Computed values

vdW-DF-cx run on CrO2 in R3m, on the lattice of MoO2 (remark: doubtful: the result may have an error that comes from the set-up or the analysis) finished: bulk elastic modulus = 30 GPa [experimental value: CrO2 (P42/mnm): bulk modulus = 235 GPa (powder, high-pressure X-ray diffraction)]